At the PBE+D3(BJ) level, TaReSe3Te (P3m1) shows a cell parameter a of 3.452 Å, a c-axis length of 12.58 Å, a ρ of 9.362 g cm⁻³, an average nearest-neighbor distance of 2.587 Å, a shortest Re–neighbor distance in the first coordination shell of 2.527 Å and a distance from rhenium to the furthest atom in its first coordination sphere of 2.528 Å.

According to PBEsol, Sn2SSe (R-3m) has a cell parameter a of 4.136 Å, a c-axis length of 40.46 Å, a ρ of 5.793 g cm⁻³ and an average nearest-neighbor distance of 2.913 Å.

According to PBEsol, CdMg3S2Se2 (Cmm2) ((001) in-plane biaxial strain of +0.75%) has a cell parameter a of 8.306 Å, a b lattice parameter of 8.317 Å, a c-axis length of 5.761 Å, a ρ of 3.400 g cm⁻³, an average nearest-neighbor distance of 2.498 Å and a shortest Se–neighbor distance in the first coordination shell of 2.558 Å.

According to PBE, SmTiVFe10 (Imm2) has a cell parameter a of 4.689 Å, a b lattice parameter of 8.528 Å and a c-axis length of 8.613 Å.

At the rVV10 level, chromium(II) bromide (C2/m) (3 GPa) (remark: not the ground state) shows a cell parameter a of 6.926 Å, a b lattice parameter of 3.624 Å, a c-axis length of 5.848 Å, a ρ of 4.807 g cm⁻³, an average nearest-neighbor distance of 2.539 Å and a shortest Br–neighbor distance in the first coordination shell of 2.539 Å. When CrBr2 (C2/m) is measured, a = 7.114, b = 3.649, c = 6.217 Å (on the paper's own axes). When CrBr2 (monoclinic, C2/m) at ambient pressure is measured, the density is 4.36 g/cm³.

At the PBEsol level, AlTaS4 (Cmmm) (+2% strain applied along the [100] axis) shows a cell parameter a of 8.170 Å, a b lattice parameter of 8.460 Å, a c-axis length of 3.418 Å, a ρ of 4.725 g cm⁻³, an average nearest-neighbor distance of 2.373 Å and a shortest S–neighbor distance in the first coordination shell of 2.338 Å.

At the r²SCAN level, Na2H8AsPO10 (Pm) (at 6 GPa) shows a cell parameter a of 4.965 Å, a b lattice parameter of 6.839 Å, a c-axis length of 5.630 Å, a ρ of 2.780 g cm⁻³, an average nearest-neighbor distance of 1.262 Å and a shortest O–neighbor distance in the first coordination shell of 0.979 Å.

At the PBE level, Li3Ga (Fm-3m) (+0.5% strain applied along the [111] axis) shows a cell parameter a of 6.389 Å, a ρ of 2.306 g cm⁻³, an average nearest-neighbor distance of 2.763 Å, a shortest Ga–neighbor distance in the first coordination shell of 2.763 Å, a distance from gallium to the furthest atom in its first coordination sphere of 2.776 Å and an avg. transverse strain ε_T of -0.064 %.

At the PBEsol level, IrRh2Al3 (C2/m) shows a cell parameter a of 8.433 Å, a b lattice parameter of 5.951 Å, a c-axis length of 6.663 Å, a ρ of 10.03 g cm⁻³, an average nearest-neighbor distance of 2.569 Å and a β (conventional cell) of 108.5 deg.

At the LDA level, HfZr2TiSi4 (Pmm2) (8 GPa) shows a cell parameter a of 3.733 Å, a b lattice parameter of 7.594 Å, a c-axis length of 4.339 Å, a ρ of 7.034 g cm⁻³, an average nearest-neighbor distance of 2.648 Å and a shortest Ti–neighbor distance in the first coordination shell of 2.624 Å.

At the PBEsol level, vanadium pentoxide (Pbam) shows a cell parameter a of 5.152 Å, a b lattice parameter of 11.68 Å, a c-axis length of 3.237 Å, a ρ of 3.102 g cm⁻³ and an average nearest-neighbor distance of 1.697 Å. Experimentally, V2O5 (rhombic, Pmmn) has a density of 3.357 g/cm³ (291 K).

At the PBEsol level, EuCd2P2 (P-3m1) (6 GPa) shows a cell parameter a of 4.190 Å, a c-axis length of 6.693 Å, a ρ of 7.158 g cm⁻³, an average nearest-neighbor distance of 2.625 Å and a ⟨d_NN⟩ (Eu site, 6-fold coordination) of 2.887 Å. When EuCd2P2 (P-3m1) at ambient pressure is measured, a = 4.324, c = 7.179 Å (powder X-ray diffraction).